{"formula": "GeC", "sg": "P3m1, no. 156", "case": "-3% biaxial strain in the (0001) plane", "xc": "PBEsol", "mean electron mass [m_e]": 0.70}
{"formula": "AlGaO3", "sg": "R3c", "case": "+3.6% biaxial strain in the (0001) plane, other dimensions held", "xc": "PBE", "mean electron mass [m_e]": 0.27}
{"formula": "Ga4Al2P3Sb3", "sg": "P-4m2, no. 115", "xc": "SevenNet-0 (machine-learned potential)", "bulk modulus [GPa]": 57}
{"formula": "Mn2AgTe4", "sg": "Fd-3m, no. 227", "xc": "PET-OMat-S (machine-learned potential)", "remark": "without LO-TO splitting", "top optical phonon [cm-1]": 212}
{"formula": "Al7PAs6", "sg": "R3, no. 146", "xc": "GFN1-xTB (tight binding)", "volume [Å³/atom]": 21.6}
{"formula": "thenardite (Na2SO4)", "sg": "Fddd, no. 70", "case": "+4.5% biaxial strain in the (001) plane", "xc": "PET-OMAD-S (machine-learned potential)", "energy relative to the unstrained cell [meV/atom]": 11.25, "mean in-plane stress, positive in tension [GPa]": 2.649}
{"formula": "Zn3PAs", "sg": "Cmme", "case": "at 16 GPa", "xc": "LDA", "volume [Å³/atom]": 15.9}
{"formula": "Cs2PdCl4", "sg": "P4/mmm, no. 123", "xc": "PW91", "computed smallest direct gap [eV]": 1.679}
{"formula": "ordered Zr0.5Ti0.5O2", "sg": "P-4m2, no. 115", "case": "at 4 GPa", "experimental value": "Zr0.5Ti0.5O2 (alloy, Pbcn) at ambient pressure: band gap = 3.65 eV (diffuse reflectance at room temperature)", "xc": "GW (G0W0 from LDA)", "computed smallest direct gap [eV]": 3.950}
{"formula": "Ge3N2P2", "sg": "Pm, no. 6", "xc": "PBE", "lattice constant a [Å]": 7.889, "lattice constant b [Å]": 3.273, "lattice constant c [Å]": 9.238, "density [g/cm³]": 4.437, "mean distance to the nearest neighbour [Å]": 2.032, "β of the conventional cell [°]": 105.0}
{"formula": "Au5Ga", "sg": "R32", "xc": "MACE-MPA-0 (machine-learned potential)", "elastic constant C11 [GPa]": 122.3, "elastic constant C12 [GPa]": 120.7, "elastic constant C13 [GPa]": 108.9, "elastic constant C33 [GPa]": 152.6, "elastic constant C44 [GPa]": 2.78}
{"formula": "cubic CsGeCl3", "xc": "SCAN", "hole mass (harmonic mean over directions) [m_e]": 0.087}
{"formula": "AlBNP", "sg": "P3m1, no. 156", "xc": "PBEsol", "elastic constant C33 [GPa]": 392.4, "elastic constant C44 [GPa]": 78.07, "Poisson's ratio (Hill average)": 0.227, "longitudinal speed of sound in a polycrystal [km/s]": 10.39, "transverse speed of sound in a polycrystal [km/s]": 6.178, "elastic Debye temperature [K]": 904.0}
{"formula": "La2IrSn4", "sg": "Amm2, no. 38", "case": "+3% biaxial strain in the (010) plane", "xc": "PBEsol", "computed band gap [eV]": 0.00}
{"formula": "SnGeIn2Te5", "sg": "R3m", "xc": "optB88-vdW", "density of states within about 0.2 eV of the Fermi level [states/eV per atom]": 0.305}
{"formula": "AlIn2Ga3N6", "sg": "Cm, no. 8", "case": "+0.5% uniaxial strain along [100]", "xc": "PET-OMAD-S (machine-learned potential)", "energy relative to the unstrained cell [meV/atom]": 0.209, "uniaxial stress, positive in tension [GPa]": 1.065}
{"formula": "ordered Hf0.5Zr0.5N", "sg": "Pmmn, no. 59", "xc": "r2SCAN", "lattice constant a [Å]": 3.160, "lattice constant b [Å]": 5.449, "lattice constant c [Å]": 5.479, "density [g/cm³]": 10.48, "mean distance to the nearest neighbour [Å]": 2.261, "shortest distance from Hf to its first shell of neighbours [Å]": 2.247}
{"formula": "TaTiRu2Co2", "sg": "Imm2, no. 44", "case": "-3% biaxial strain in the (010) plane", "xc": "PBEsol", "volume [Å³/atom]": 13.1}
{"formula": "Ho2GdAl2", "sg": "Pnnm", "xc": "PBE+U", "remark": "4f levels left out", "computed gap between filled and empty bands at the mesh's k-points, which can be wider than the band gap (0 if under 0.1 eV) [eV]": 0.00}
{"formula": "AgCuAl2", "sg": "P-6m2, no. 187", "case": "+1% biaxial strain in the (10-10) plane", "xc": "r2SCAN+rVV10", "volume [Å³/atom]": 14.9}
{"formula": "Ta2W2Se7Te", "sg": "P3m1", "xc": "PBE+D3(BJ)", "density of states within about 0.4 eV of the Fermi level [states/eV per atom]": 0.370}
{"formula": "ordered SnS1.25Se0.75", "sg": "Cm, no. 8", "case": "-1.5% biaxial strain in the (100) plane", "xc": "LDA", "volume [Å³/atom]": 23.2}
{"formula": "NbHf2C2N", "sg": "P3m1, no. 156", "xc": "PBEsol", "energy of formation [eV/atom]": -1.19}
{"formula": "NbP", "sg": "Fm-3m, no. 225", "xc": "PBE", "energy of formation [eV/atom]": -0.63}